At the LAK level, MgAg2SnTe4 (I-42m) (remark: doubtful: it includes the strain energy of another functional's geometry) shows a ΔEf of -0.4 eV/atom.
At the N12 level, CaZnSiGeN4 (I-4) shows an electron effective mass of 0.30 m₀.
According to r2SCAN meta-GGA, PtNi2Cu3Al6 (I4mm) has a ΔEf of -0.5 eV/atom.
At the DFT-LDA level, a neutral oxygen monovacancy (V_O) in a sheet of CaPb2O2Cl2 (35 atoms/cell) shows an ionization energy of 5.1 eV.
According to r2SCAN meta-GGA, the HfGe2BiO8(100) surface (I-4m2) (3.4 Å thick film) has a nearest-neighbor distance averaged over all atoms of 1.819 angstrom, a film thickness (nucleus to nucleus) of 2.616 angstrom and a shortest interatomic distance of 1.752 angstrom.
According to r2SCAN meta-GGA, the (11-20) surface of LiSn3BiTe5 (R3m) (6.6 Å film) has a theoretical band-gap energy of 0.5 eV.
At the DD-r²SCANH level, MgVO3 (Cmcm) (remark: doubtful) shows a theoretical maximum bandgap in the neighbourhood of the Fermi energy of 5.532 eV.
According to HSE06 hybrid DFT, the MgZn2P2(11-20) surface (P-3m1) (3.9 Å thick film) has an electron affinity of 3.3 eV.
At the MS-B86bl level, Ca3Al2Ge4 (C2/m) (remark: doubtful: it includes the strain energy of another functional's geometry) shows a ΔEf of -0.5 eV/atom.
According to r2SCAN meta-GGA, the (110) surface of MnBiO4 (I41/amd) (5.1 Å film) has a highest spin moment of any atom of 1.520 μB.
At the PET-MAD-S 1.6 (machine-learned potential) level, ordered In0.5Al0.5P0.5Sb0.5 (P3m1) (remark: without LO-TO splitting) shows a highest Γ-point phonon frequency of 401 cm^-1.
According to DFT (PBEsol), the Sr2Au2Sb(100) surface (Immm) (11.4 Å thick film) has a surface energy σ of 0.7 J/m^2.
At the DFT-LDA level, the Ba5Ga(110) surface (P4/mmm) (5.8 Å thick film) (remark: doubtful: it includes the strain energy of another functional's geometry) shows a surface energy σ of 0.6 J/m^2.
According to HSE06 hybrid DFT, the CsLuTe2(11-20) surface (P6_3/mmc) (8.8 Å thick film) has an electron affinity of 2.1 eV.
At the r2SCAN meta-GGA level, the Ta3Pd(100) surface (Cmmm) (5.2 Å thick film) shows a surface energy σ of 2.7 J/m^2.
At the SevenNet-l3i5+D3(BJ) (machine-learned potential) level, coesite (silica) (C2/c) shows a ΔEf of -2.8 eV/atom. As measured, SiO2 (C2/c) has a formation enthalpy of -906.9 kJ/mol (coesite, 298 K, assessed from calorimetry and phase equilibria).
According to HSE06 hybrid DFT, a (010) slab of Hf2ZrIn3 (thickness ≈ 13 Å, indexed as {110} in the underlying tetragonal cell, Ga substituted for the outermost In) has a work function Φ of 3.8 eV.
According to DFT-LDA, a (10-10)-oriented surface of SrTe (strontium telluride) (P6_3/mmc) (8.0 Å thick film) has a theoretical band-gap energy of 2.0 eV. When bulk SrTe (Fm-3m) is measured, the smallest direct gap is 3.6 eV (optical spectroscopy).
According to LAK, the RuSeTe(001) surface (P2_1/c) (12.3 Å thick film) (remark: doubtful: it includes the strain energy of another functional's geometry) has a surface energy σ of 0.6 J/m^2.
At the LAK level, TaNbC (Pmc2_1) shows a near-Fermi-level density of states (DOS, window half-width ≈ 0.4 eV) of 0.246 states/eV per atom.
At the DFT (PBEsol) level, neutral nitrogen in an interstitial position (N_i) in Ti4P3 (I-43d) (supercell size: 28 atoms, chemical potential limit: P-rich) shows a defect formation energy of 1.1 eV.
At the DFT (PBEsol) level, Ti2Ag3Al3 (Pmmm) shows a mean atomic volume of 16 Å³/atom.
According to r²SCAN+rVV10, gold incorporated on the iron sublattice (Au_Fe) in Cs4FeO3 (P-1) (1 of 4 replaced) has a total magnetic moment per cell of 11 μB and a highest spin moment of any atom of 3.295 μB.
According to MACE-MPA-0 (machine-learned potential), Pd substituting for Pt (10-fold site) in CaPt4Ga6 (P-6m2) (1 in 12) has a substitutional energy of 0.3 eV.
At the DFT (PBEsol) level, the Ni2AgCuIn2(11-20) surface (P3m1) (6.5 Å thick film) shows a surface energy σ of 1.1 J/m^2.
At the DFT (PBEsol) level, SrCuW2O8 (P-1) (remark: doubtful: two programs disagree under PBEsol) shows a theoretical energy of the lowest unoccupied state relative to the highest occupied state of 0.125 eV.
At the MS1 level, Sc2Rh6B (Fm-3m) (remark: doubtful: it includes the strain energy of another functional's geometry) shows a ΔEf of -0.8 eV/atom.
According to PET-MAD-S 1.6 (machine-learned potential), ScTi2N3 (Immm) has a mean atomic volume of 10 Å³/atom.
At the MACE-MPA-0 (machine-learned potential) level, palladium incorporated on the rhodium sublattice (Pd_Rh) in MgScRhZn (F-43m) (1 of 8 replaced) shows a substitutional energy of -0.2 eV.
At the HSE06 hybrid DFT level, the (11-20) surface of CdZn2Se2Te (P3m1) (8.4 Å film) shows a nearest-neighbor distance averaged over all atoms of 2.485 angstrom, a film thickness (nucleus to nucleus) of 7.016 angstrom and a shortest interatomic distance of 2.395 angstrom.
According to optPBE-vdW, the (10-11) surface of Ti2Se3 (R-3c) (10.3 Å film) (remark: doubtful: it includes the strain energy of another functional's geometry) has a surface energy σ of 0.8 J/m^2.
According to PET-OMat-S (machine-learned potential), MgZrAl (P-62m) has a B0 of 81 GPa.